Simulation summary

r2SCAN meta-GGA gives indium monotelluride (InTe) (Fm-3m, No. 225) a volume per atom of 30.2 Å³/atom. In experiments on it, the volume is 29.22 Å³/atom (diffraction).

DFT-LDA predicts that Ba1 Mg1 O6 Re1 Sr1 (F-43m, No. 216) has an average DOS within approximately ±0.2 eV of the Fermi level of 0.502 states/eV per atom and a maximum spin magnetic moment on a single atom of 0.000 μB.

DFT-LDA gives S1 Se1 Ti1 (P3m1, No. 156) a volume per atom of 19.0 Å³/atom.

PET-OMAD-S (machine-learned potential) gives Mg1 O2 Zn1 (P3m1, No. 156) (-1% [1-100] uniaxial strain) an E(ε) − E(0) of 0.424 meV/atom and a uniaxial stress (tension positive) of -1.129 GPa.